{"compound": "TiSi2C3", "space_group": "P3m1", "method": "PET-OMat-S (machine-learned potential)", "elastic constant C44 [GPa]": 50.94, "Poisson's ratio (Hill average)": 0.285, "longitudinal speed of sound in a polycrystal [km/s]": 9.486, "transverse speed of sound in a polycrystal [km/s]": 5.200, "elastic Debye temperature [K]": 766.2}
{"compound": "Mg5ZnO6", "space_group": "C2/m", "system": "-2.4% uniaxial strain along [100]", "method": "HSE06@PBE", "computed smallest direct gap [eV]": 5.857}
{"compound": "MoWO6", "space_group": "P4/mmm", "system": "biaxially strained by +1.5% in the (001) plane", "method": "PET-OMat-S (machine-learned potential)", "remark": "without LO-TO splitting", "top optical phonon [cm⁻¹]": 841}
{"compound": "GeSi2", "space_group": "P3m1", "method": "GGA-PBEsol", "volume [Å³ per atom]": 20.8}
{"compound": "W2S3Se", "space_group": "Cm", "system": "-2% biaxial strain in the (100) plane", "method": "PBE0", "computed smallest direct gap [eV]": 2.590}
{"compound": "Fe4Co3Pt", "space_group": "P4/mmm", "method": "AM05", "volume [Å³ per atom]": 11.6}
{"compound": "MoReS4", "system": "2D form, -3% equibiaxial in-plane strain", "method": "GGA-PBEsol", "density of states within about 0.2 eV of the Fermi level [states/eV per atom]": 0.438, "energy relative to the unstrained cell [meV/atom]": 21.04, "mean in-plane stress, positive in tension [N/m]": -4.409}
{"compound": "Mg2Mn3AlS8", "space_group": "R-3m", "method": "SevenNet-0 (machine-learned potential)", "volume [Å³ per atom]": 19.5}
{"compound": "PbSi6C7", "space_group": "R3m", "method": "GGA-PBE", "remark": "doubtful: it includes the strain energy of another functional's geometry", "energy of formation [eV per atom]": 0.16}
{"compound": "Li2CoCl4", "space_group": "Cmmm", "system": "under uniaxial strain of +1.5% in the [010] direction", "method": "GGA-PBE", "largest spin moment on one atom [μB]": 2.447, "expt.": "unstrained Li2CoCl4 (Cmmm): ordered moment = 2.1 μB (for Co, 1.5 K, zero-field neutron powder diffraction)"}
{"compound": "As2S3", "system": "sheet", "method": "HSE06@PBE", "electron affinity [eV]": 3.46}
{"compound": "HfZrAl6", "space_group": "I4mm", "method": "PET-OMat-S (machine-learned potential)", "volume [Å³ per atom]": 17.3}